At the r²SCAN level, the rhombohedral Hf3N (10-10) surface [R-3c] shows a γ_surf of 2.33 J m-2.
At the r²SCAN level, the orthorhombic BaCuSn2 (150) surface [Cmcm] shows a vacuum work function of 3.52 eV.
According to HSE06, O3-NaRhO2 has a theoretical minimum direct energy gap of 3.34 eV and a theoretical Eg^SOC of 3.23 eV. In experiments on it, the band gap is 1.8 eV (298 K, UV-vis diffuse reflectance).
According to RPA, on RPBE's structures, the (120) surface of Ni2Pd4As3 [Amm2] has a CO adsorption energy (RPA) of -0.92 eV.
At the r2SCAN+rVV10 level, KTaO3 [Pm-3m] (no spin) shows a calculated density of 7.05 g/cm³ and an atomisation energy per atom of 6.52 eV atom⁻¹. In experiments on KTaO3 (cubic perovskite, Pm-3m), the density is 7.022 g/cm³ (calculated from crystal structure).
According to r²SCAN, the tetragonal Zr3GeO8 (100) surface [I-42m] has a γ_surf of 1.57 J m-2.
At the PBEsol level, hexagonal Cu6ZnGe [P-6m2] shows a shear elastic modulus of 50 GPa and a Young's modulus (Y) of 134 GPa.
At the r2SCAN+rVV10 level, the rock-salt calcium sulfide (100) surface shows a VBM depth below vacuum of 5.08 eV.
According to r²SCAN, hexagonal ScAgSn [P-62m] has a DFT-r2SCAN adsorption energy of atomic hydrogen of -0.91 eV, a DFT-r2SCAN adsorption energy of atomic chlorine of -2.85 eV and a r²SCAN adsorption energy difference ΔE_H* − ΔE_Cl* of 1.94 eV.
At the r²SCAN level, the (121) surface of LaSBr [Pbca] shows a γ_surf of 0.40 J m-2.
According to r²SCAN, monoclinic Sr2Au3Si [Cm] has a bulk modulus of 59 GPa.
At the r2SCAN+rVV10 level, Ti3SnC2 MAX phase [P63/mmc] shows a mean atomic volume of 13.2 Å³/atom.
According to the study of adsorption in HSE06+D4 (starting from r2SCAN's structures), the (10-10) surface of GaHf3N2 [P63/mmc] has a H adsorption energy (HSE06+D4) of -0.72 eV.
According to HSE06, cubic ordered Ba0.25Sr0.75O [Pm-3m] has a mean atomic volume of 18.2 Å³/atom.
At the r²SCAN level, MnPd2 [Pnma] shows a net spin moment of 0.00 μB/atom.
At the r²SCAN level, tetragonal Sr8Rh3RuO16 [I-4] shows a theoretical band gap of 0.00 eV.
According to r²SCAN, Sc4In3Al [P4/mmm] has a calculated density of 5.32 g/cm³, a formation energy with respect to competing phases of 6 meV atom⁻¹, an atomisation energy per atom of 3.89 eV atom⁻¹ and an electronic DOS g(EF) of 0.54 per eV per atom.
At the r²SCAN level, monoclinic Na2Zn2C12O12·2H2O [P21/c] shows a net spin moment of 0.00 μB/atom.
At the r2SCAN+rVV10 level, the (10-12) surface of AlHf4N3 [P63/mmc] shows a vacuum work function of 3.34 eV.
At the r2SCAN+rVV10 level, the orthorhombic LuAP (001) surface [Pnma] shows a γ_surf of 2.14 J m-2.
According to r2SCAN+rVV10, Dy2InTe [Cmcm] has a bulk modulus of 68 GPa.
At the r2SCAN+rVV10, against HSE06's band edges level, the point defect Mo_{Cu} in monoclinic Cu2Ga2Te3S [C2] shows a defect donor level below the conduction band edge of 0.56 eV, an acceptor level position above Ev of 0.96 eV, a depth of the deepest CTL from the closest band edge of 0.56 eV, a defect-related photoluminescence (PL) peak energy of 0.76 eV and a classical capture barrier height in the configuration coordinate diagram of 0.93 eV.
At the r2SCAN+rVV10 level, Li3Ga7 [R-3m] shows a net spin moment of 0.00 μB/atom.
According to r2SCANh, Zn16Ti16O47S [P1] has a mean atomic volume of 10.3 Å³/atom.
According to r²SCAN, the orthorhombic DyCu5Ga7 (101) surface [Imm2] has a γ_surf of 1.03 J m-2.
At the r²SCAN level, the (110) surface of ZnTa2O6 [P42/mnm] (atoms: as cut, against: SiC) shows a semi-local DFT ionization potential (IP) of 8.36 eV, a χ (semilocal DFT) of 4.91 eV, a CBO relative to cubic SiC (no hybrid functional) of -0.43 eV, a barrier Φh for holes injected from cubic SiC (no hybrid functional) of 2.16 eV and a minimum barrier height (electron or hole) from cubic SiC in semilocal DFT of -0.43 eV.
According to HSE06, orthorhombic SZO [Cmcm] has a theoretical minimum direct energy gap of 5.12 eV, a calculated density of 5.45 g/cm³ and a formation energy with respect to competing phases of 7 meV atom⁻¹. As measured, SrZrO3 (perovskite, Pnma) has a density of 5.458 g/cm³ (from unit-cell volume).
According to r2SCAN+rVV10, the cubic Sr3HgO (100) surface [Pm-3m] has a γ_surf of 0.57 J m-2.
According to r2SCAN+rVV10, the monoclinic Ti2V2C3 (31-1) surface [C2/m] has a γ_surf of 2.41 J m-2.
According to r2SCAN+rVV10, trigonal Ba2Ni3 [P-3m1] (remark: the magnetic order is undecided) has a net spin moment of 0.09 μB/atom.
According to r²SCAN, tetragonal YRh2Ge2 [I4/mmm] has a mean atomic volume of 17.4 Å³/atom. In experiments on it, the volume is 17.18 Å³/atom (diffraction).
According to r²SCAN, monoclinic Zr2TiN2 [C2/m] has a shear elastic modulus of 123 GPa and a Young's modulus (Y) of 307 GPa.